{"formula": "Cd2MgTe3", "sg": "Cmc2_1", "case": "uniaxial ε_[001] = -2.25%, ε_⊥ = 0", "xc": "HSE06", "calculated electronic band gap [eV]": 2.22}
{"formula": "CrMo2Fe6Si3", "sg": "Immm", "xc": "HSE06", "calculated electronic band gap [eV]": 0.00}
{"formula": "Au2AgSb2Sn", "sg": "P-4m2", "xc": "HSE06", "calculated electronic band gap [eV]": 0.00}
{"formula": "ordered GaP0.8Sb0.2", "sg": "I-4m2", "xc": "SCAN", "calculated electronic band gap [eV]": 0.94}
{"formula": "NiSc2As", "sg": "Amm2", "case": "(001)-plane biaxial strain: -2%", "xc": "HSE06", "calculated electronic band gap [eV]": 0.00}
{"formula": "Ga3AlAs4", "sg": "P3m1", "xc": "PBEsol", "calculated electronic band gap [eV]": 0.59, "expt.": "Ga0.75Al0.25As (alloy, F-43m): band gap = 1.81 eV (film, 300 K, direct, reflectivity)"}
{"formula": "InGaBi2", "sg": "I-42d", "xc": "HISS+SOC", "calculated electronic band gap [eV]": 0.00}
{"formula": "SiC2N4", "sg": "Pn-3m", "xc": "TPSSh", "calculated electronic band gap [eV]": 5.25}
{"formula": "VNb3CN3", "sg": "P3m1", "xc": "HSE06", "calculated electronic band gap [eV]": 0.00}
{"formula": "bismuthinite (Bi2S3)", "sg": "Pnma", "case": "+1.5% biaxial strain in the (100) plane, other dimensions held", "xc": "evGW0@r²SCAN", "calculated electronic band gap [eV]": 1.98, "expt.": "unstrained Bi2S3 (orthorhombic, Pnma): band gap = 1.3 eV"}
{"formula": "Co4IrSc", "sg": "F-43m", "xc": "HISS", "calculated electronic band gap [eV]": 0.00}
{"formula": "Ni2MgSb", "sg": "Fm-3m", "xc": "HSE06", "calculated electronic band gap [eV]": 0.00}
{"formula": "CsCl-type CuPd", "case": "P = 4 GPa", "xc": "MS-B86bl", "calculated electronic band gap [eV]": 0.00, "expt.": "CuPd (Pm-3m) at ambient pressure: band gap = 0 eV (metallic, no gap)"}
{"formula": "In4CuP4Se", "sg": "R3m", "xc": "HSE06", "calculated electronic band gap [eV]": 0.00}
{"formula": "SnTiO4", "sg": "I-4m2", "xc": "HSE06", "calculated electronic band gap [eV]": 4.01}
{"formula": "InZnAgZr", "sg": "P4mm", "xc": "HISS", "calculated electronic band gap [eV]": 0.00}
{"formula": "Ge3Se2Te", "sg": "P21/m", "xc": "GW (G0W0@r²SCAN)", "calculated electronic band gap [eV]": 0.50}
{"formula": "RhIr", "sg": "R-3m", "xc": "LDA", "calculated electronic band gap [eV]": 0.00}
{"formula": "Ga3B4P7", "sg": "I-4m2", "case": "(100)-plane biaxial strain: -1%", "xc": "HSE06", "calculated electronic band gap [eV]": 0.92}
{"formula": "CuYTeS", "sg": "Cm", "xc": "HSE12", "calculated electronic band gap [eV]": 1.87}
{"formula": "Sc2MgGeO6", "sg": "R3", "xc": "HSE06", "calculated electronic band gap [eV]": 6.29}
{"formula": "ordered MgSe0.2Te0.8", "sg": "I-4m2", "case": "-3% biaxial strain in (001), no Poisson relaxation", "xc": "HSE06", "calculated electronic band gap [eV]": 3.21}
{"formula": "Nb3S5Se", "sg": "P3m1", "xc": "r²SCAN+D3(BJ)", "calculated electronic band gap [eV]": 0.00}
{"formula": "Sc2AgGa3", "sg": "Pmm2", "xc": "vdW-DF3-opt1", "calculated electronic band gap [eV]": 0.00}